Simulation summary

1. Al2In2SbAs3 (space group P-4m2, No. 115): HSE enthalpy of formation -0.40 eV per atom
2. VTaSi2Sb2 (space group P4mm, No. 99): GGA-PBEsol enthalpy of formation -0.38 eV per atom
3. SrSi2 (space group P-3m1): PET-OMat-S (machine-learned potential) enthalpy of formation -0.36 eV per atom [experimental value: SrSi2 (I41/amd): formation enthalpy -0.4177 eV/atom (298 K, Knudsen effusion mass spectrometry and weight loss)]
4. ZrTaN (space group P4/nmm, No. 129): GGA-PBEsol enthalpy of formation -0.88 eV per atom
5. TlKRb2Br4 (space group P2/m, No. 10): DFT-LDA enthalpy of formation -1.74 eV per atom
6. Ga3Pb3Ge2SbO14 (space group P321, No. 150): r²SCAN enthalpy of formation -1.78 eV per atom
7. SnCuSc2 (space group P4/mmm, No. 123): HSE (remark: doubtful: it includes the strain energy of another functional's geometry) enthalpy of formation -0.44 eV per atom
8. Zr2TiHfS2Se6 (space group P1, No. 1): PET-OMat-S+D3(BJ) (machine-learned potential) enthalpy of formation -1.36 eV per atom